LaAlO3 (P63/mmc) / WC (remark: doubtful: it includes the strain energy of another functional's geometry) / relative energy E_rel (reference: I4/mcm structure) 273.6 meV/atom
fcc metallic rhodium / optB88-vdW / mean atomic volume 14.0 Å3/atom [measured: volume = 13.75 Å³/atom (diffraction)]